HSE06 predicts that FrLuS2 in No. 194 has a calculated energy gap of 3.01 eV. PBEsol+SOC predicts that AuAlTe2 in No. 122 (remark: doubtful: the gap is so narrow that the bands may be crossed or inverted) has a calculated minimum direct band gap of 0.103 eV. HSE06 gives VInF3 in Pm-3m a formation energy from the elements of -2.58 eV/atom. r²SCAN gives Mg4NiCu in No. 97 a formation energy from the elements of -0.10 eV/atom. TASK gives S in No. 154 (+0.75% uniaxial strain along [0001]) a calculated minimum direct band gap of 3.072 eV. revTPSS gives V2CGe in P63/mmc (at 6 GPa) a V/N of 11.2 Å³/atom. r2SCAN+rVV10 gives InSnCrF6 in No. 143 (remark: doubtful) a lowest q = 0 optical phonon frequency ν_opt (minus sign if imaginary) of 38.90 cm-1. AM05 gives TiNb2Mn3 in P4/mmm (+1% uniaxial strain along [100], other dimensions held) a calculated energy gap of 0.00 eV. AM05 gives WMoRu5Ag in No. 38 a N(E) within ~0.2 eV of EF of 0.800 states/eV per atom. MACE-MPA-0 (machine-learned potential) predicts that SrMgNiGa in No. 160 has a second-order elastic constant C44 of 19.13 GPa, a Poisson's ratio from the Hill-averaged bulk and shear moduli of 0.286, a polycrystalline longitudinal elastic wave velocity vl of 3.873 km/s, a vt (polycrystal) of 2.119 km/s and a Debye temperature from elastic wave velocities of 243.7 K. SCAN predicts that BaPt2Li4 in No. 139 (on the lattice of BaPt2Au4) has a N(E) within ~0.2 eV of EF of 0.588 states/eV per atom. r2SCAN+D3(BJ)-ATM gives fergusonite LaNbO4 in No. 15 (+2% biaxial strain in the (010) plane, other dimensions held) a calculated minimum direct band gap of 4.334 eV. Measurements on LaNbO4 (C2/c) find an optical gap of 4.35 eV (from a fit that allows for excitons, at an unstated temperature, by diffuse reflectance, on a powder). HSE06 predicts that YTiInGa in No. 216 (on the lattice of YScInGa) has a net magnetic moment μ of 0.48 μB per atom. PET-OMat-S (machine-learned potential) predicts that NiPdZn2As2 in No. 115 (+1.5% uniaxial strain along [100]) has a V/N of 16.7 Å³/atom. PBEsol+DMFT predicts that CoMnCr4Se8 in No. 216 (remark: not the ground state) has a calculated energy gap of 0.90 eV. LDA gives WFe4 in I4/mmm a calculated energy gap of 0.00 eV. PET-OMat-S (machine-learned potential) gives Ti2Co in No. 139 (at 8 GPa) a lowest q = 0 optical phonon frequency ν_opt (minus sign if imaginary) of 199.6 cm-1. GGA-PBEsol gives HfZrTiN2 in No. 160 a V/N of 13.0 Å³/atom. MS-PBEl gives Na3H2At in No. 139 (-1% biaxial strain in the (001) plane) a V/N of 21.9 Å³/atom. HSE03 gives Ta4Cr in No. 166 a N(E) within ~0.2 eV of EF of 0.878 states/eV per atom. PET-OMAD-S (machine-learned potential) predicts that BaCa3ZnAg in No. 44 has a V/N of 31.9 Å³/atom. rVV10 predicts that SeICl in P1 has a V/N of 35.5 Å³/atom. GGA-PBEsol predicts that Y2Ni2Sn in No. 71 has a lowest q = 0 optical phonon frequency ν_opt (minus sign if imaginary) of 105.2 cm-1, a λe-ph of 0.399 and an average distance an electron travels between collisions at 300 K of 4.539 nm. AK13 predicts that Be2Cd2Se3S in Cm has a calculated energy gap of 2.92 eV. HSE06 predicts that SnSi3 in Pmn21 has a formation energy from the elements of 0.11 eV/atom. LDA predicts that Ta5Mo in No. 123 has a V/N of 16.9 Å³/atom. HSE06 predicts that BaHfBi2 in No. 166 has a calculated energy gap of 0.00 eV. GGA-PBEsol gives Ag2PbCl4 in No. 12 a compression modulus of 24 GPa. GGA-PBEsol gives Al4PAsSb2 in R3m a calculated energy gap of 0.48 eV. PBEsol+DMFT predicts that RuPtO4 in Cmmm (+2.4% biaxial strain in the (001) plane, other dimensions held) has a largest long-lived d-shell local moment in the paramagnetic state of 1.449 μ_B and a largest equal-time local magnetic moment of any d shell of 1.948 μ_B. AM05 predicts that SrCa2O3 in No. 164 has an electron effective mass m* of 0.55 m0. r2SCAN+D3(BJ) predicts that NbMoSe3Te in No. 156 (-1% biaxial strain in the (0001) plane) has a N(E) within ~0.2 eV of EF of 0.515 states/eV per atom, an elastic strain energy of 2.701 meV atom⁻¹ and an average in-plane normal stress (+ tensile, − compressive) of -1.962 GPa.